Calculated properties

NiBaNaH<sub>3</sub> [P6<sub>3</sub>/mmc] / DFT-HSE06 / calculated minimum direct band gap 2.40 eV
IrGeP [Pmn2<sub>1</sub>] / DFT-HSE06 / calculated minimum direct band gap 1.08 eV
wolframite-type ScTaO4 [P2/c] / DFT-HSE06 / calculated minimum direct band gap 5.83 eV
ScLaS<sub>3</sub> [Pnma] / DFT-HSE06 / calculated minimum direct band gap 2.78 eV
KClF [I4/mmm] / DFT-HSE06 / calculated minimum direct band gap 4.48 eV
SbTeI [Pnma] / DFT-HSE06 / calculated minimum direct band gap 1.63 eV
GeS [R3m] / DFT-HSE06 / calculated minimum direct band gap 2.96 eV; vs expt.: GeS (Pnma): smallest direct gap 1.6 eV (single crystal, room-temperature absorption)
BaB<sub>2</sub>Se<sub>4</sub> [I4/m] / DFT-HSE06 / calculated minimum direct band gap 3.22 eV
NaTi2(AsO4)3 [R-3c] / DFT-HSE06 / calculated minimum direct band gap 4.32 eV
InAsO<sub>4</sub> [I-4] / DFT-HSE06 / calculated minimum direct band gap 5.09 eV
Mg<sub>2</sub>B<sub>2</sub>O<sub>5</sub> [P-1] / r2SCAN+rVV10 / calculated minimum direct band gap 6.14 eV
Li2O2 [P-1] / DFT-r2SCAN / calculated minimum direct band gap 3.15 eV; vs expt.: Li2O2 (P63/mmc): optical gap 3.0 eV (powder, 295 K, UV/Vis diffuse reflectance)